Task: estimate the r2SCAN+rVV10 result for MgZr2O5 (P21/c).
Answer: volume 11.1 Å³ per atom

Task: estimate the r2SCAN+rVV10 result for Cd₂Zn₅Fe₂S₁₀ (P2₁, monoclinic).
Answer: volume 20.9 Å³ per atom

Q: What does DFT-r2SCAN give for Cs₂Se₂O₇ (P1, triclinic)?
A: The volume is 21.5 Å³ per atom.

Q: What does DFT-r2SCAN give for SrScZrN3 (Imm2)?
A: The volume is 15.1 Å³ per atom.

Task: estimate the DFT-r2SCAN result for CoNi₄GeTe₂ (R3m, rhombohedral).
Answer: volume 15.7 Å³ per atom

Q: What does DFT-r2SCAN give for η-aluminum trifluoride?
A: The volume is 14.0 Å³ per atom.
In experiments on AlF3 (R-3c), the volume is 10.90 Å³/atom (diffraction).

Task: estimate the DFT-r2SCAN result for Mo₅Ga₂ (P2/m, monoclinic) (spin polarization neglected).
Answer: volume 15.1 Å³ per atom

Q: What does DFT-r2SCAN give for V9InSn2 (P4/mmm)?
A: The volume is 15.6 Å³ per atom.

Q: What does DFT-r2SCAN give for SrZr₃CS₅ (P1̄, triclinic)?
A: The volume is 20.7 Å³ per atom.

Q: What does DFT-r2SCAN give for MgAl₂O₄ (magnesium aluminium oxide) (P2₁, monoclinic)?
A: The volume is 12.3 Å³ per atom.
In experiments on MgAl2O4 (Fd-3m), the volume is 9.45 Å³/atom (diffraction).

Q: What does r2SCAN+U give for MnCrO₂ (I4̄2d, tetragonal)?
A: The volume is 12.0 Å³ per atom.

Task: estimate the r2SCAN+rVV10 result for IrMo3Te5 (P-1) (no spin).
Answer: volume 27.3 Å³ per atom

Task: estimate the DFT-r2SCAN result for Mn₂Co₃ (R3̄m, rhombohedral).
Answer: volume 11.9 Å³ per atom

Q: What does DFT-r2SCAN give for LuMnAl₂ (Cmcm, orthorhombic)?
A: The volume is 18.3 Å³ per atom.

Q: What does DFT-r2SCAN give for Mn2CoGe2 (P-6m2)?
A: The volume is 14.6 Å³ per atom.

Task: estimate the DFT-r2SCAN result for In3Al2N5 (R3m).
Answer: volume 13.5 Å³ per atom

Q: What does r2SCAN+rVV10 give for La₃MoAs₅ (P1, triclinic)?
A: The volume is 25.4 Å³ per atom.

Q: What does DFT-r2SCAN give for V₄Mn₂C₅ (R3̄m, rhombohedral)?
A: The volume is 9.3 Å³ per atom.

Q: What does DFT-r2SCAN give for MgRu (I4122)?
A: The volume is 17.4 Å³ per atom.

Q: What does DFT-r2SCAN give for Sc4FeRh3 (Im-3m)?
A: The volume is 16.6 Å³ per atom.

Q: What does DFT-r2SCAN give for PdTaBO₆ (P2₁/c, monoclinic)?
A: The volume is 10.8 Å³ per atom.

Task: estimate the r2SCAN+rVV10 result for Cu3AsP (P-3m1).
Answer: volume 15.3 Å³ per atom

Task: estimate the r2SCAN+rVV10 result for ZnSnSb₂ (zinc tin antimonide) (P4̄m2, tetragonal).
Answer: volume 31.1 Å³ per atom

Q: What does DFT-r2SCAN give for Au₂Si₃Bi (Cmcm, orthorhombic)?
A: The volume is 22.0 Å³ per atom.

Task: estimate the DFT-r2SCAN result for SrSn₂ (R3̄m, rhombohedral).
Answer: volume 34.0 Å³ per atom

Q: What does r2SCAN+rVV10 give for Ga2WN4 (P21)?
A: The volume is 11.4 Å³ per atom.

Q: What does DFT-r2SCAN give for VRu₂B (P2₁/m, monoclinic)?
A: The volume is 11.3 Å³ per atom.

Q: What does DFT-r2SCAN give for NiSn₂ (Fm3̄m, cubic)?
A: The volume is 20.1 Å³ per atom.

Q: What does r2SCAN+rVV10 give for Ti₂Ni₃Bi₃ (Imm2, orthorhombic)?
A: The volume is 19.8 Å³ per atom.

Q: What does DFT-r2SCAN give for Mn₃TiN₃ (P4/nmm, tetragonal)?
A: The volume is 10.3 Å³ per atom.

Task: estimate the r2SCAN+rVV10 result for FeTe (iron monotelluride) (Cmme, orthorhombic).
Answer: volume 25.1 Å³ per atom
Experiment gives FeTe (P63/mmc) a volume of 17.67 Å³/atom (diffraction).

Task: estimate the DFT-PBEsol result for Sc₂WCoOs₄B₂ (P4/mbm, tetragonal).
Answer: volume 12.9 Å³ per atom